Computed values

Q: What does DFT-PBE give for Sn3SiC4 (Amm2) (Imm2 order) (remark: doubtful)?
A: The average electronic part of the relative permittivity is 9.439.

Q: What does HSE06@PBE give for InGa2AlO6 (R3) (-2.4% biaxial strain in the (0001) plane)?
A: The computed smallest valence-to-conduction band gap at the same k-point is 4.748 eV.

Task: estimate the WC result for Pd4VSi (Pmmn, No. 59) (remark: not the ground state; doubtful: it includes the strain energy of another functional's geometry).
Answer: formation enthalpy -0.34 eV per atom

Task: estimate the PBE+U result for Cr4Sn2O9F2 (C2/m, No. 12).
Answer: cell length a 14.71 Å, b lattice parameter 3.788 Å, unit cell dimension c 10.35 Å and conventional unit-cell parameter β 133.9 degrees

Q: What does DFT (LDA) give for PtCu3 (P4/mmm)?
A: The electronic density of states near the Fermi level (within about 0.2 eV) is 0.320 states/eV per atom and the Fermi-surface average of v_F is 8.298 10⁵ m/s.

Task: estimate the DFT-PBEsol result for CaZrNi6B (P4mm, No. 99).
Answer: formation enthalpy -0.32 eV per atom

Task: estimate the DFT-PBE result for Fe2PtNi (P2/m, No. 10) ((001) in-plane biaxial strain of -1.5%).
Answer: cell length a 4.399 Å, b lattice parameter 2.623 Å, unit cell dimension c 4.555 Å, mass density 12.14 g/cm3, nearest-neighbor distance averaged over all atoms 2.561 Å and min. Fe–1NN distance 2.561 Å

Task: estimate the DFT-r2SCAN result for SiSe2 (P6222).
Answer: volume per atom 31.7 A^3/atom
When SiSe2 (Ibam) is measured, the volume is 28.28 Å³/atom (diffraction).